First-principles data

* BaLaThCu3Sb4 in P1: DFT-HSE06 theoretical band gap 0.53 eV
* ZnBe3Se4 in Pmn21: DD-r²SCANH with spin-orbit coupling theoretical band gap 4.25 eV
* Ga4Hf3Ge2O16 in C2/m: DFT-r2SCAN theoretical band gap 3.31 eV
* K2PrSbS4 in Cm: DFT-HSE06 (remark: 4f levels left out) theoretical band gap 1.42 eV
* Be4SeS3 in I-42m: DFT-HSE06 theoretical band gap 3.72 eV
* MoSiP4 in R3m: DFT-r2SCAN theoretical band gap 0.40 eV
* Sr2HfZrSe2S4 in P21/m: r²SCANh theoretical band gap 1.24 eV
* InSiSe3 in P-31m: DD-r²SCANH with spin-orbit coupling theoretical band gap 1.89 eV
* InGaAs2 in I-42d: DFT-HSE06 theoretical band gap 0.86 eV; vs observed: Ga0.5In0.5As (alloy, F-43m): band gap 0.72 eV (polycrystal, 300 K, direct, n = 5e16 to 2.5e18 cm-3, photoconductivity)
* Ba6CoSc2Ta3O18 in P-6m2: DFT-HSE06 theoretical band gap 3.43 eV
* PtAg2H2 in Cmcm: r²SCAN+rVV10 theoretical band gap 0.00 eV
* IrSnP in Pmn21: DFT-HSE06 theoretical band gap 0.34 eV
* KHgAuSnTe4 in C2: DFT-HSE06 theoretical band gap 1.43 eV
* BaSnF6 in R-3: DD-r²SCANH with spin-orbit coupling theoretical band gap 11.19 eV
* Be2GeS4 in I-4: DFT-r2SCAN theoretical band gap 2.21 eV
* LiTiNbO5 in Cmc21: DFT-HSE06 theoretical band gap 4.39 eV
* SnSi in P63mc: HSE06 with spin-orbit coupling theoretical band gap 0.63 eV
* Zn3Sn2P4Te in Cmc21: r²SCAN+rVV10 theoretical band gap 0.43 eV
* Ge3Te2 in P-3m1: DFT-HSE06 theoretical band gap 0.00 eV
* AgCd4P11 in F-43m: DFT-HSE06 theoretical band gap 0.72 eV
* BaI2 in Fm-3m: DFT-HSE06 theoretical band gap 4.51 eV
* V7Fe17Ga4Al4 in I4mm: DFT-r2SCAN theoretical band gap 0.00 eV
* SiS2 in I-42d: DFT-HSE06 theoretical band gap 3.55 eV
* HfSe3 in P21/m: HSE06+D3 theoretical band gap 0.64 eV; vs observed: optical gap 1.02 eV (ZrSe3 type, diffuse reflectance spectroscopy)
* LiMgMn2GeAs in P4mm: DFT-PBEsol theoretical band gap 0.00 eV
* Cd4SiAs4 in P21, spin-restricted: r²SCAN+rVV10 theoretical band gap 0.09 eV
* CuTaSe2 in P63mc: r²SCANh theoretical band gap 0.36 eV
* HgCdIn2 in P4/mmm: DFT-r2SCAN theoretical band gap 0.00 eV
* K6SrI8 in Fm-3m: DD-RSH-CAM with spin-orbit coupling theoretical band gap 6.49 eV
* RbSr2BiO5 in Immm: DFT-r2SCAN theoretical band gap 1.81 eV
* MgZn3S4 in P-43m: DFT-HSE06 theoretical band gap 3.62 eV; vs observed: Zn0.75Mg0.25S (alloy, P63mc): band gap 3.95 eV (film, 300 K, optical transmission)
* TiTaSbO6 in C2: DFT-HSE06 theoretical band gap 3.67 eV